{"formula": "CsRbBr2", "sg": "R-3m", "xc": "DFT (PBE)", "volume [Å³ per atom]": 46.7}
{"formula": "trigonal Li₇AlSi", "sg": "P3m1", "xc": "DFT (PBE)", "volume [Å³ per atom]": 15.8}
{"formula": "tetragonal VFe₄AlSi₂", "sg": "P4/mmm", "xc": "r2SCAN meta-GGA", "volume [Å³ per atom]": 10.7}
{"formula": "hexagonal ZrBi", "sg": "P6₃/mmc", "xc": "r2SCAN meta-GGA", "volume [Å³ per atom]": 27.4, "experimental value": "ZrBi (Cmcm): volume = 24.80 Å³/atom (293 K, diffraction)"}
{"formula": "tetragonal LiCuAl₂Se₄", "sg": "I4̄", "xc": "r2SCAN meta-GGA", "volume [Å³ per atom]": 22.2}
{"formula": "rhombohedral Sc₅ZnGa₂", "sg": "R3̄m", "xc": "r2SCAN meta-GGA", "volume [Å³ per atom]": 19.9}
{"formula": "orthorhombic TlAgSe", "sg": "Pnma", "xc": "r2SCAN meta-GGA", "volume [Å³ per atom]": 24.8, "experimental value": "volume = 25.11 Å³/atom (diffraction)"}
{"formula": "tetragonal Ca₂Cu₃O₄Cl₂", "sg": "I4/mmm", "xc": "r2SCAN meta-GGA", "volume [Å³ per atom]": 15.8}
{"formula": "rhombohedral Pb₂MnReO₆", "sg": "R3m", "xc": "r²SCAN+rVV10", "volume [Å³ per atom]": 13.0}
{"formula": "tetragonal KBiTi₂O₆", "sg": "I4mm", "xc": "DFT (PBE)", "volume [Å³ per atom]": 14.1}
{"formula": "monoclinic La₂CoMnO₆", "sg": "C2/m", "xc": "r²SCAN+U", "volume [Å³ per atom]": 11.8}
{"formula": "LaPt5", "sg": "P6/mmm", "xc": "r2SCAN meta-GGA", "volume [Å³ per atom]": 18.7, "experimental value": "volume = 18.42 Å³/atom (diffraction)"}
{"formula": "rhombohedral Eu₂O₃", "sg": "R3̄c", "xc": "r2SCAN meta-GGA", "volume [Å³ per atom]": 15.5, "experimental value": "Eu2O3 (Ia-3): volume = 16.05 Å³/atom (diffraction)"}
{"formula": "tetragonal LiLaTa₂O₇", "sg": "I4̄m2", "xc": "r2SCAN meta-GGA", "volume [Å³ per atom]": 13.5}
{"formula": "rhombohedral Bi₃GaO₆", "sg": "R3", "xc": "r²SCAN+rVV10", "volume [Å³ per atom]": 14.3}
{"formula": "tetragonal VBrF₂", "sg": "I4₁/amd", "xc": "r²SCAN+U+rVV10", "volume [Å³ per atom]": 20.0}
{"formula": "double perovskite NaBa₂IO₆", "xc": "r²SCAN+rVV10", "volume [Å³ per atom]": 14.3}
{"formula": "monoclinic Co₂V₃O₁₀", "sg": "C2", "xc": "r2SCAN meta-GGA", "volume [Å³ per atom]": 9.3}
{"formula": "tetragonal Rb₂NiI₄", "sg": "P4/mmm", "xc": "r²SCAN+rVV10", "volume [Å³ per atom]": 43.4}
{"formula": "cubic Rb3Bi", "sg": "Fm-3m", "xc": "r²SCAN+rVV10", "volume [Å³ per atom]": 44.0}
{"formula": "tetragonal Mn₂FeAl", "sg": "P4mm", "xc": "r2SCAN meta-GGA", "volume [Å³ per atom]": 13.3}
{"formula": "cubic PmMgZn₄", "sg": "F4̄3m", "xc": "r2SCAN meta-GGA", "volume [Å³ per atom]": 18.1}
{"formula": "orthorhombic ordered HfBr₀.₅Cl₂.₅", "sg": "Amm2", "xc": "HSE06+D3", "volume [Å³ per atom]": 26.2}
{"formula": "rhombohedral RbZrAsS", "sg": "R3m", "xc": "HSE06 hybrid DFT", "volume [Å³ per atom]": 26.0}
{"formula": "hexagonal MnMoN₂", "sg": "P6₃/mmc", "xc": "r2SCAN meta-GGA", "volume [Å³ per atom]": 10.0}
{"formula": "orthorhombic Al(OH)₂F·2H₂O", "sg": "Pnnm", "xc": "r²SCAN+rVV10", "volume [Å³ per atom]": 7.5}
{"formula": "Ag3SbS4", "sg": "Pmn21", "xc": "r2SCAN meta-GGA", "volume [Å³ per atom]": 24.2}
{"formula": "NaPF6", "sg": "Fm-3m", "xc": "DFT (PBE)", "volume [Å³ per atom]": 15.7, "experimental value": "volume = 13.79 Å³/atom (diffraction)"}
{"formula": "rhombohedral Ba₃Gd₂Lu₂O₉", "sg": "R3", "xc": "DFT (PBE)", "volume [Å³ per atom]": 17.3}
{"formula": "hexagonal ScIr₃B₂", "sg": "P6/mmm", "xc": "DFT (PBE)", "volume [Å³ per atom]": 13.5}
{"formula": "hexagonal Hf₅CuSb₃", "sg": "P6₃/mcm", "xc": "r2SCAN meta-GGA", "volume [Å³ per atom]": 20.1}
{"formula": "cubic Yb₃SbN", "sg": "Pm3̄m", "xc": "r2SCAN meta-GGA", "volume [Å³ per atom]": 21.6}